GGA-PBE run on 3C-GaP(110) slab, 11.7 Å thick finished: electron affinity = 4.12 eV [observed: electron affinity = 3.74 eV ((110) face, photoemission ionisation energy less the band gap)]
HSE06@PBE run on Sn₄Se₅S₃ (space group Cm), 2D sheet, 3-layer (remark: doubtful) finished: electron affinity = 5.04 eV
revTPSS run on rhombohedral WS₂, 2D sheet, 3-layer (remark: doubtful) finished: electron affinity = 4.01 eV
GGA-PBE run on GeSi₂N₄(010) slab (space group P2₁/m), 4.5 Å thick finished: electron affinity = 5.31 eV
PBE+D3(BJ) run on Zr3HfSe8 (space group Pmm2), sheet, 2 layers (remark: doubtful) finished: electron affinity = 5.10 eV
GGA-PBEsol run on CdZnTe₂(112̄0) slab (space group P3m1), 13.3 Å thick finished: electron affinity = 3.75 eV
GGA-PBE run on CdHg₂S₃(112̄0) slab (space group P3m1), 6.2 Å thick finished: electron affinity = 4.43 eV
PBEsol+D3(BJ) run on CsI3 (space group Pnma), (001) surface, 15.7 Å film finished: electron affinity = 4.18 eV
LAK run on tetragonal gamma-LiAlO₂(001) slab, 7.9 Å thick finished: electron affinity = 2.35 eV
revPBE run on InGa₂P₃(010) slab (space group Imm2), 5.9 Å thick finished: electron affinity = 5.01 eV
GGA-PBEsol run on InAlB₂Sb₄(010) slab (space group Cm), 10.1 Å thick finished: electron affinity = 4.45 eV
GGA-PBE run on orthorhombic BaI2 (space group Pnma), (001) surface, 16.3 Å film finished: electron affinity = 2.31 eV
LAK run on ScAlN₂(001) slab (space group I4₁/amd), 6.3 Å thick finished: electron affinity = 2.12 eV
r²SCAN run on diamond cubic Si (space group Fd-3m), (111) surface, 6.3 Å film, hydrogen-capped finished: electron affinity = 3.43 eV
GGA-PBE run on beta-TaNO(010) slab, 10.1 Å thick finished: electron affinity = 2.58 eV
HSE run on rock-salt ScN (space group Fm-3m), (001) surface, 4.5 Å film finished: electron affinity = 2.37 eV